Computed values

At the DFT (PBE) level, awaruite (Ni₃Fe) shows a lattice constant a of 3.546 Å, a density of 8.637 g/cm³ and a mean distance to the nearest neighbour of 2.507 Å. In the lab, it shows a = 3.552 Å (ordered Cu3Au type).

At the r2SCAN meta-GGA level, VPt₂Si₃ [Pmc2₁] shows a lattice constant a of 3.475 Å, a lattice constant b of 9.093 Å, a lattice constant c of 5.427 Å, a density of 10.17 g/cm³, a mean distance to the nearest neighbour of 2.430 Å and a shortest distance from Si to its first shell of neighbours of 2.384 Å.

At the MACE-MPA-0 (machine-learned potential) level, RhCo [P-6m2] (+1.5% biaxial strain in the (11-20) plane, other dimensions held) shows an energy relative to the unstrained cell of 9.080 meV/atom and a mean in-plane stress, positive in tension of 7.238 GPa.

According to DFT (PBE), HfTa3O8 [R-3] (at 3 GPa) has a density of states within about 0.4 eV of the Fermi level of 0.652 states/eV per atom.

At the DFT (PBE) level, Ag₂CuSn [P3m1] shows a density of states within about 0.2 eV of the Fermi level of 0.326 states/eV per atom.

At the DFT (PBE) level, Ge₅C [I-4m2] shows a density of states within about 0.2 eV of the Fermi level of 0.100 states/eV per atom.

According to DFT (PBE), Ga₂AlSb₃ [P3m1] (P3m1 order with 17% unlike pairs) has a formation energy of -0.15 eV/atom.

According to PBE0@PBE, a nanosheet of Sn₂ZrPtS₄Se₄ (+0.75% uniaxial strain in its plane, at right angles to a shortest lattice vector) has an ionization energy of 6.75 eV.

At the DFT (PBE) level, Ba₂CaTi₃O₉ [P4/mmm] (+1% biaxial strain in the (001) plane) shows an energy relative to the unstrained cell of 2.429 meV/atom and a mean in-plane stress, positive in tension of 3.142 GPa.

At the DFT (PBE) level, TaNbC [P3m1] (+3% uniaxial strain along [0001]) shows a mean transverse strain of -0.610 %.

At the r2SCAN meta-GGA level, InAlSb2 [P3m1] shows a volume of 32.3 Å³/atom.

According to rVV10, beta-bismuth(I) iodide has a volume of 41.2 Å³/atom. When BiI (C2/m) is measured, the volume is 39.78 Å³/atom (diffraction).

According to r2SCAN+D3(BJ), Al3P2As [Imm2] has a theoretical band gap of 1.79 eV.

At the r2SCAN meta-GGA level, Si3GeSn2 [Imm2] (-1% biaxial strain in the (001) plane) (remark: doubtful) shows a density of states within about 0.2 eV of the Fermi level of 0.042 states/eV per atom.

According to SevenNet-0 (machine-learned potential), InAlO₃ [R32] (+0.75% uniaxial strain along [0001]) has an energy relative to the unstrained cell of 0.394 meV/atom and a uniaxial stress, positive in tension of 1.554 GPa.

At the RPBE level, BaAl2NbO6 [R32] shows a density of states within about 0.2 eV of the Fermi level of 0.526 states/eV per atom.

According to DFT (PBEsol), ScInAlN₃ [P3m1] (+2% biaxial strain in the (0001) plane) has an energy relative to the unstrained cell of 12.30 meV/atom and a mean in-plane stress, positive in tension of 9.113 GPa.

At the SevenNet-l3i5 (machine-learned potential) level, Nb₂Se₅ [Cmmm] shows a formation energy of -0.42 eV/atom.

At the DFT-LDA level, Cd₃CTe [Pmmm] (remark: without LO-TO splitting) shows a highest zone-center phonon frequency of 674 cm-1.

According to DFT-LDA, iron platinum (FePt) [Pm-3m] (remark: not the ground state) has a net magnetic moment of 1.65 μB/atom. Experiment gives FePt (L1_0, P4/mmm) a saturation moment per atom of 1.7 μB (approximate value, magnetometry).

At the DFT (PBEsol) level, corundum V2O3 [R-3c] (-1.2% uniaxial strain along [0001]) shows a net magnetic moment of 0.43 μB/atom.

At the DFT (PBE) level, Pd5NiGe3 [Amm2] (+3.6% uniaxial strain along [010]) shows a density of states within about 0.2 eV of the Fermi level of 0.242 states/eV per atom.

According to DFT-LDA, MgPbSn₂O₆ [R3] has a volume of 12.5 Å³/atom.

At the DFT (PBEsol) level, lithium indate (LiInO₂) [P6₃/mmc] (remark: without LO-TO splitting) shows a highest zone-center phonon frequency of 910 cm-1.

At the DFT (PBEsol) level, CoPt₂Ni₂Si₄ [P3m1] shows a volume of 13.7 Å³/atom.

According to PBE+D3(BJ), InSb₃S₆ [R3m] has a density of 4.810 g/cm³, a mean distance to the nearest neighbour of 2.670 Å, a lattice constant a of 3.868 Å, a lattice constant c of 53.76 Å and a mean distance from the S site to its first shell of neighbours of 2.741 Å.

According to PET-MAD-S 1.6 (machine-learned potential), molybdenum diboride (MoB₂) [P6₃/mmc] (at 8 GPa) has a volume of 8.9 Å³/atom. Measurements on MoB2 (P6/mmm) at ambient pressure find a volume of 8.14 Å³/atom (diffraction).

At the DFT (PBE) level, Zn7Se2Te5 [R3m] shows a formation energy of -0.51 eV/atom.

At the MACE-MPA-0 (machine-learned potential) level, PbRu3O8 [C2/m] (-2% uniaxial strain along [001]) shows a volume of 11.9 Å³/atom.

According to DFT-LDA, molybdenum monocarbide (MoC) [P3m1] (-1.5% biaxial strain in the (0001) plane) has a volume of 11.3 Å³/atom.

At the PBE0@PBE level, Rb₃GaP₂ [C2/c] shows a theoretical smallest direct gap of 2.538 eV.

According to rev-vdW-DF2, WSnSe4 [Pmn21] has a volume of 24.6 Å³/atom.